Measurements on ZnTe (P63mc) find a band gap of 2.3 eV (nanostructure, micro-photoluminescence of single nanowires at room temperature). With HSE06, we obtain for wurtzite ZnTe (P63mc) a computed largest energy gap near the Fermi level of 2.361 eV and a computed ε(lowest unoccupied) − ε(highest occupied) of 2.361 eV.
With PBE, we obtain for the (110) surface plane of orthorhombic tantalum iridium silicide (TaIrSi2) (Pmn21) (10.0 Å thick film) a workfunction of 4.65 eV.
With PBEsol, we obtain for the orthorhombic Ag-Cu-Sn compound Ag2CuSn (100) surface (Pmn21) (4.6 Å thick film) a surface energy γ of 0.85 J/m2.
In the lab, bulk Ta2O5 (phase not stated) shows a band gap of 4.0 eV. Calculations on the (010) surface plane of orthorhombic tantalum oxide (Ta2O5) (Pmmn) (19.7 Å thick film) with HSEsol yield a computed band gap of 2.44 eV.
With PBEsol, we obtain for a neutral H interstitial in In4O3Te3 (P1) (30-atom cell, from the pure elements) (remark: doubtful: it relaxed to a cell whose proportions differ from the given one's by over 8%) an E_form of 0.00 eV.
With PET-MAD-S 1.6 (machine-learned potential), we obtain for the orthorhombic Nb-Sn compound NbSn2 (010) surface (Fddd) (5.0 Å thick film) a surface energy γ of 1.09 J/m2.
Calculations on a neutral Pt monovacancy (site 1 of 3) in trigonal Pt3Zr2S3Se7 (P3m1) (45-atom cell, chemical potentials of the pure elements) with LDA (remark: doubtful: it includes the strain energy of another functional's geometry) yield an E_form of 3.82 eV.
With PBE0@PBE, we obtain for monoclinic ordered ZnS0.75Se0.25 (Cm) a computed min. direct gap of 3.745 eV.